DFT results

GFN1-xTB (tight binding) gives platinum sulfide (PtS2) in P-3m1 (under uniaxial strain of +3% in the [1-100] direction) (remark: without LO-TO splitting) a highest Γ-point phonon frequency of 451 cm-1. Measurements on PtS2 (P-3m1) find a highest zone-centre phonon of 343 cm⁻¹ (film, Raman).
HSE06@PBE predicts that O5 Sb1 Ta1 in Cmmm (pressure: 10 GPa) has a computed bandgap energy of 2.61 eV.
HSEsol predicts that Al2 O6 Sb1 Sc1 in R3 has a computed bandgap energy of 3.77 eV.
PET-OMat-S (machine-learned potential) predicts that PtNi intermetallic in P4/nmm has an atomic volume of 13.3 Å3/atom.
r2SCAN+D3(BJ) predicts that wurtzite InAs in P6_3mc has a single-crystal elastic constant C33 of 118.2 GPa, a single-crystal elastic constant C44 of 23.29 GPa, a VRH Poisson's ratio of 0.293, a Vickers hardness (empirical model) of 4.314 GPa, an aggregate compressional wave velocity VP of 4.169 km/s and a shear sound speed (polycrystalline) of 2.256 km/s. When InAs (F-43m) is measured, the Poisson's ratio is 0.282 (isotropic average of measured elastic constants), the microindentation hardness is 380 kgf/mm², the longitudinal speed of sound is 4.2 km/s and the transverse speed of sound is 2.35 km/s.
PW91 gives Ge1 O6 Sn1 Zn2 in R3 (pressure: 8 GPa) a computed bandgap energy of 1.93 eV.
DFT (PBEsol) predicts that Sc2Ga2AlN5 in I-4m2 has an atomic volume of 12.3 Å3/atom.
HSE06@PBE predicts that Ge1 N4 Si1 Zn2 in P2_1 ((001) plane strained biaxially by -0.5%) has a computed direct gap Eg,dir of 4.423 eV.
PBE+D3(BJ) gives S in P3121 (+2.4% biaxial strain in the (11-20) plane) an atomic volume of 24.3 Å3/atom. Experiment gives unstrained S (Fddd) a volume of 25.52 Å³/atom (diffraction).
mBJ gives cubic PbTiO3 (pressure: 2.5 GPa) a computed direct gap Eg,dir of 2.239 eV.
PET-OMat-S+D3(BJ) (machine-learned potential) predicts that As2 In3 P1 in P6_3mc has a heat of formation of -0.16 eV per atom.
HSE06@PBE predicts that orthorhombic tridymite (SiO2) in C2221 (+2% biaxial strain in the (001) plane, other dimensions held) has a computed direct gap Eg,dir of 7.338 eV. As measured, unstrained SiO2 (P42/mnm) has an optical gap of 8.75 eV (single crystal, 290 K, optical absorption threshold).
PW91 gives an isolated sheet of iron iodide (FeI2) (+1.2% equibiaxial in-plane strain) a vacuum work function of 5.07 eV.
r2SCAN+D3(BJ) gives In2 S1 Se2 in P-3m1 ((0001) plane strained biaxially by +1%) a strain energy per atom of 1.942 meV/atom and an avg. in-plane stress (+ = tension) of 1.237 GPa.
DFT (PBEsol) predicts that rhombohedral BaTiO3 has a heat of formation of -3.22 eV per atom. In experiments on BaTiO3 (P4mm), the formation enthalpy is -1659.8 kJ/mol (298 K).
DFT-LDA gives cobalt nickel silicide (CoNiSi4) in R-3m an atomic volume of 12.5 Å3/atom.